DFT results

Task: estimate the r2SCAN+rVV10 result for alpha-TiNBr [Pmmn] (remark: without LO-TO splitting).
Answer: top optical phonon 664 cm-1

Task: estimate the r2SCAN result for Co2GeSi [P2_1] (-1.2% uniaxial strain along [001]) (remark: without LO-TO splitting).
Answer: top optical phonon 429 cm-1

Q: What does PET-OMAD-S (machine-learned potential) give for In2B3As5 [Imm2] (remark: without LO-TO splitting)?
A: The top optical phonon is 587 cm-1.

Q: What does MACE-MPA-0 (machine-learned potential) give for Ti2ZrHfS8 [Pmm2] (remark: without LO-TO splitting)?
A: The top optical phonon is 307 cm-1.

Q: What does PBE+D3(BJ) give for GaSbSe2Te [R3m] (remark: without LO-TO splitting)?
A: The top optical phonon is 205 cm-1.

Task: estimate the PBE result for TiO2 [P4_2/nmc] (on the lattice of HfO2) (remark: without LO-TO splitting).
Answer: top optical phonon 563 cm-1
In experiments on unstrained TiO2 (P42/mnm), the highest zone-centre phonon is 828 cm⁻¹ (300 K, polarised Raman).

Q: What does PBEsol give for ZnMgTe2 [R3m] (remark: without LO-TO splitting)?
A: The top optical phonon is 265 cm-1.

Q: What does PBEsol give for Sc4AsN3 [Cm] (remark: without LO-TO splitting)?
A: The top optical phonon is 590 cm-1.

Q: What does PBE+D3(BJ) give for GaInPSb [P3m1] (at 6 GPa) (remark: without LO-TO splitting)?
A: The top optical phonon is 371 cm-1.

Q: What does PBEsol give for palmierite-type V2Sr3O8 (+1.2% uniaxial strain along [0001]) (remark: without LO-TO splitting)?
A: The top optical phonon is 879 cm-1.

Q: What does GFN1-xTB (tight binding) give for a two-dimensional structure of C (+1.6% biaxial strain in its plane) (remark: without LO-TO splitting)?
A: The top optical phonon is 1405 cm-1.

Task: estimate the LDA result for SnSi5 [P3m1] (remark: without LO-TO splitting).
Answer: top optical phonon 495 cm-1

Task: estimate the r2SCAN result for Mg2SSe [P4/mmm] (+0.75% uniaxial strain along [110]) (remark: without LO-TO splitting).
Answer: top optical phonon 263 cm-1

Q: What does PBE give for a sheet of NiCl2 (remark: without LO-TO splitting)?
A: The top optical phonon is 261 cm-1.

Q: What does PBE give for WO3 [Cmcm] (-2% uniaxial strain along [100]) (remark: without LO-TO splitting)?
A: The top optical phonon is 966 cm-1.

Task: estimate the MACE-MPA-0 (machine-learned potential) result for Mg2Sn2GeO8 [C2/m] (remark: without LO-TO splitting).
Answer: top optical phonon 686 cm-1

Q: What does PBE+D3(BJ) give for MoCrS4 [P-6m2] (-1.2% biaxial strain in the (0001) plane) (remark: without LO-TO splitting)?
A: The top optical phonon is 506 cm-1.

Q: What does PBE give for Ga2InAs3 [Imm2] (remark: without LO-TO splitting)?
A: The top optical phonon is 245 cm-1.

Q: What does MACE-MPA-0 (machine-learned potential) give for AgNaSe [I4/mmm] (remark: without LO-TO splitting)?
A: The top optical phonon is 244 cm-1.

Task: estimate the PBE result for NiRbCl3 [P6_3/mmc] (-1.5% biaxial strain in the (0001) plane) (remark: without LO-TO splitting).
Answer: top optical phonon 272 cm-1

Q: What does PBE+D3 give for K2IBr [P4/mmm] (remark: without LO-TO splitting)?
A: The top optical phonon is 138 cm-1.

Task: estimate the PET-OMat-S (machine-learned potential) result for HfZr [R-3m] (remark: without LO-TO splitting).
Answer: top optical phonon 108 cm-1

Task: estimate the rev-vdW-DF2 result for alpha-PbO [P4/nmm] (+2.25% biaxial strain in the (001) plane, other dimensions held) (remark: without LO-TO splitting).
Answer: top optical phonon 368 cm-1

Q: What does PET-OMat-S (machine-learned potential) give for Ge3N2P2 [P2_1/m] (remark: without LO-TO splitting)?
A: The top optical phonon is 808 cm-1.